Calculated properties

When a 2D slab of BiSnSbTe4 (R3m) (1 layer) is calculated with rev-vdW-DF2, the electron affinity is 4.47 eV.
When the Zr2CSi(010) surface (Pmc2_1) (5.0 Å film) is calculated with PBEsol, the surface energy is 2.23 J/m².
We ran PBEsol on the neutral V_{Sn} defect in α-tin (Fd-3m) (32-atom cell) and found that its mean outward shift of the defect site's first shell of neighbours is -0.648 Å and its largest shift of a host atom is 0.648 Å.
When the neutral Br_{P} defect in TiRbPBr2 (P-6m2) (35-atom cell, from the pure elements) is calculated with PBEsol, the formation energy is -1.74 eV.
We ran PBE on the NiIrGe2(010) surface (P2_1/m) (3.6 Å film) and found that its work function is 4.61 eV.
When a neutral B vacancy (site 1 of 2) in BN (P-6m2) (48-atom cell, N-rich) is calculated with LDA (remark: doubtful: it includes the strain energy of another functional's geometry), the formation energy is 7.52 eV.
We ran LDA on the tellurium-I(0001) surface (9.9 Å film) (remark: doubtful: it includes the strain energy of another functional's geometry) and found that its surface energy is 0.46 J/m².
We ran r2SCAN on rhombohedral lanthanum aluminum oxide (R-3c) and found that its volume is 10.9 Å³ per atom. In the lab, it shows a volume of 10.85 Å³/atom (diffraction).